Computed values

According to HSE06, Mg2SnSiN4 in I-4 has a cell volume per atom of 12 A^3/atom.

Experimentally, unstrained C12H8O4S4 (C2221) has a volume of 11.22 Å³/atom (293 K, diffraction). According to r2SCAN+D3(BJ)-ATM, C12H8O4S4 in C222_1 ((001) in-plane biaxial strain of +2.4%) has a cell volume per atom of 11 A^3/atom.

At the r2SCAN level, CuAgB2S4 in I-4 shows a cell volume per atom of 15 A^3/atom.

According to rVV10, InSbSe3 in P3m1 has a cell volume per atom of 28 A^3/atom.

At the vdW-DF2 level, Hf3Ir4Si4 in Immm shows a cell volume per atom of 17 A^3/atom.

At the SevenNet-0 (machine-learned potential) level, Tl2Ni3Se4 in Fmmm (remark: doubtful: it relaxed to a cell whose proportions differ from the given one's by over 8%) shows a cell volume per atom of 22 A^3/atom.

Experiment gives unstrained KGdTe2 (R-3m) a volume of 35.66 Å³/atom (diffraction). At the SevenNet-0 (machine-learned potential) level, KGdTe2 in R-3m (+1.5% uniaxial strain along [1-100]) shows a cell volume per atom of 37 A^3/atom.

At the LDA level, Ti8Ir3Ag in P4/mmm shows a cell volume per atom of 15 A^3/atom.